{"formula": "La2NaTe4Tl", "sg": "P2/m, No. 10", "xc": "PBEsol", "formation energy [eV atom⁻¹]": -1.22}
{"formula": "hcp metallic rhodium", "case": "pressurized to 8 GPa", "xc": "HSE06", "theoretical bandgap [eV]": 0.00, "observed": "Rh (phase not stated) at ambient pressure: band gap = 0 eV (a metal, no gap)"}
{"formula": "FeGe3Mn4", "sg": "P4/mmm, No. 123", "xc": "PBEsol", "lowest optical-branch frequency at the BZ center (negative for an imaginary mode) [1/cm]": 41.31}
{"formula": "ordered Zr0.5Ti0.5N", "sg": "R-3m, No. 166", "xc": "r2SCAN", "ρ0λ within the basal plane [10⁻¹⁶ Ω m²]": 7.301, "out-of-plane (c-axis) ρλ product [10⁻¹⁶ Ω m²]": 6.602, "energy difference ΔE with respect to the P-6m2 phase [meV per atom]": -94.49}
{"formula": "kesterite AgCuS4SnZn", "xc": "r2SCAN", "max. Γ phonon freq. (computed cell) [1/cm]": 334.7, "ΔH_mix relative to Cu2ZnSnS4 (I-42m) and Ag2ZnSnS4 (I-42m) [meV per atom]": 5.884}
{"formula": "Fe2LiSi", "sg": "Fm-3m, No. 225", "xc": "r2SCAN", "remark": "doubtful", "lowest optical-branch frequency at the BZ center (negative for an imaginary mode) [1/cm]": 53.16}
{"formula": "GaLiMgZn2", "sg": "I-4m2, No. 119", "xc": "PBEsol", "density of states within about 0.2 eV of the Fermi energy [states/eV per atom]": 0.455}
{"formula": "AsB6P2Sb3", "sg": "P3m1, No. 156", "case": "-1.6% (10-10) biaxial strain", "xc": "PET-MAD-S 1.6 (machine-learned potential)", "remark": "without LO-TO splitting", "highest phonon wavenumber at q = 0 (without LO–TO splitting) [1/cm]": 799}
{"formula": "Be4S5Zn", "sg": "R3m, No. 160", "xc": "PBEsol", "lowest optical-branch frequency at the BZ center (negative for an imaginary mode) [1/cm]": 71.59, "one-third of the trace of the high-frequency dielectric tensor": 5.524, "direction-averaged n(0)": 2.350, "ne − no": 0.021}
{"formula": "Sr2Zn2Al", "sg": "Immm", "xc": "r2SCAN", "formation energy [eV atom⁻¹]": -0.26}
{"formula": "aluminum nitride (AlN)", "sg": "F-43m, No. 216", "case": "+1.12% shear deformation between [110] and [001]", "xc": "GW (G₀W₀@r2SCAN)", "theoretical bandgap [eV]": 4.98, "observed": "unstrained AlN (zincblende, F-43m): band gap = 5.34 eV"}
{"formula": "aluminium niobate (AlNbO4)", "sg": "F-43m, No. 216", "xc": "PBEsol", "electron effective mass m* [m_e]": 2.28}
{"formula": "AlGa2NAs2", "sg": "Imm2", "case": "+0.75% uniaxial strain along [100]", "xc": "HSE06", "theoretical bandgap [eV]": 0.48}
{"formula": "CF5NS2", "sg": "P-1", "xc": "MACE-MPA-0+D3(BJ) (machine-learned potential)", "mean atomic volume [A^3/atom]": 14.6, "observed": "volume = 15.72 Å³/atom (diffraction)"}
{"formula": "Ge2MoSiTi3W2", "sg": "Amm2, No. 38", "xc": "HSE06", "density of states within about 0.4 eV of the Fermi energy [states/eV per atom]": 0.502, "GH [GPa]": 91.48, "VRH Young's modulus [GPa]": 238.2, "max. Γ phonon freq. (computed cell) [1/cm]": 469.2, "ΔH_mix relative to Ti3Mo3Ge2Si (P-62m) and Ti3W3Ge2Si (P-62m) [meV per atom]": -1.562, "Poisson's ratio νH in the Hill approximation": 0.302}
{"formula": "Fe6TlGe", "sg": "P4/mmm", "xc": "AM05", "density of states within about 0.2 eV of the Fermi energy [states/eV per atom]": 0.676, "spin polarization near EF [%]": -42.28, "largest local magnetic moment (spin contribution) [μ_B]": 2.446}
{"formula": "tetragonal molybdenum monoboride", "case": "-0.8% (100) biaxial strain", "xc": "OFR2", "mean atomic volume [A^3/atom]": 10.1, "observed": "unstrained MoB (I41/amd): volume = 10.23 Å³/atom (diffraction)"}
{"formula": "hafnium disilicide (HfSi2)", "sg": "P6222, No. 180", "xc": "optB88-vdW", "mean atomic volume [A^3/atom]": 16.4, "observed": "HfSi2 (Cmcm): volume = 16.23 Å³/atom (diffraction)"}
{"formula": "AgAuS2", "sg": "C2/m, No. 12", "xc": "r2SCAN+D3(BJ)", "lattice parameter a [Å]": 7.523, "b-axis lattice constant [Å]": 3.521, "cell parameter along the c axis [Å]": 6.600, "ρ_calc [g/cm^3]": 7.659, "average nearest-neighbor distance [Å]": 2.393, "β (conventional cell) [degrees]": 113.8}
{"formula": "Mo5Ta3", "sg": "P-4m2, No. 115", "xc": "MS0", "density of states within about 0.2 eV of the Fermi energy [states/eV per atom]": 0.522}
{"formula": "CaRhGeSi2", "sg": "I4mm", "xc": "PBEsol", "out-of-plane (c-axis) ρλ product [10⁻¹⁶ Ω m²]": 15.56}
{"formula": "GeSiSn", "sg": "P-3m1, No. 164", "case": "+1.5% (0001) biaxial strain", "xc": "WC+SOC", "density of states within about 0.2 eV of the Fermi energy [states/eV per atom]": 0.047}
{"formula": "AsCdPSn", "sg": "I212121, No. 24", "case": "+1% (100) biaxial strain", "xc": "r2SCAN+D3(BJ)-ATM", "mean atomic volume [A^3/atom]": 26.8}
{"formula": "Lu2NbO8Ta", "sg": "P2, No. 3", "xc": "PBEsol", "formation energy [eV atom⁻¹]": -3.25}